HgAs2O6 (P-31m), (11-20) surface, slab thickness = 5.0 Å
functional: PBE
ionization potential (IP): 7.29 eV

C16 Zr2Ni, (101) surface, slab thickness = 6.1 Å
functional: PBE
surface energy σ: 1.73 J/m2

CdPbSSe (R3m)
functional: PBE
remark: doubtful: it includes the strain energy of another functional's geometry
formation energy per atom: -0.49 eV per atom

indium aluminum phosphide (InAl2P3) (P3m1)
functional: PBE
formation energy per atom: -0.48 eV per atom

TaNbCo4 (F-43m), Al substituting for Co, 1 in 16
functional: PBE
remark: doubtful
total spin magnetic moment of the cell: 0.013 Bohr magnetons

rutile MoO2 (P42/mnm)
functional: PBE
cell parameter a: 4.666 angstrom
lattice parameter c: 3.194 angstrom
mass density: 6.112 g/cc
average nearest-neighbor distance: 2.011 angstrom
smallest interatomic separation: 2.011 angstrom
lab value: a = 4.847, c = 2.814 Å (diffraction); MoO2 (P21/c): density = 6.47 g/cm³ (given as specific gravity)

zinc indium gallium oxide (Zn3InGaO6) (R3m), Sn_{In} center, 1/4 substitution
functional: revPBE+D3(BJ)
remark: doubtful: it includes the strain energy of another functional's geometry
substitution energy: 0.68 eV

BiPd (P63/mmc), (10-10) surface, 3.7 Å film
functional: PBEsol
surface energy σ: 0.71 J/m2